Computed values

| crystal | space group | case | experimental value | theory | cell volume per atom [Å3/atom] |
|---|---|---|---|---|---|
| 2H-WSe2 | - | -3% isotropic strain within the (0001) plane | unstrained WSe2 (P63/mmc): volume 20.26 Å³/atom (diffraction) | GFN1-xTB (tight binding) | 17.9 |
| Ga2Al3NP4 | Cm | -0.5% biaxial strain in the (100) plane | - | GFN1-xTB (tight binding) | 19.6 |
| wurtzite CdTe | - | - | CdTe (F-43m): volume 34.01 Å³/atom (diffraction) | RPBE | 37.6 |
| trigonal ordered GaP0.5As0.5 | P3m1 | - | - | PBE+D3(BJ) | 21.9 |